Calculations on B2 TaRu with GGA-PBE yield a DOS within ~0.2 eV of EF of 1.555 states/eV per atom and a mean Fermi velocity ⟨vF⟩ of 3.016 10⁵ m/s.
Calculations on Al5 Co4 Ni1 (P4/m, tetragonal) (-3.6% biaxial strain parallel to (001), zero out-of-plane strain) with PW91 yield a magnetic moment of 0.08 μB per atom.
In the lab, unstrained MnSnO3 (R-3) shows a volume of 12.02 Å³/atom (diffraction). With GGA-PBEsol, we obtain for MnSnO3 (R3c) (-1.5% biaxial strain in the (0001) plane) a volume of 11.6 Å³/atom.
Calculations on Mo1 S3 Se1 W1 (P3m1, trigonal) (-1.2% (0001) biaxial strain) with PBE+D3(BJ) yield a hole effective mass (harmonic mean over directions) of 0.802 m0, an E(ε) − E(0) of 4.828 meV per atom and an average of the two in-plane principal stresses (tension taken as positive) of -3.465 GPa.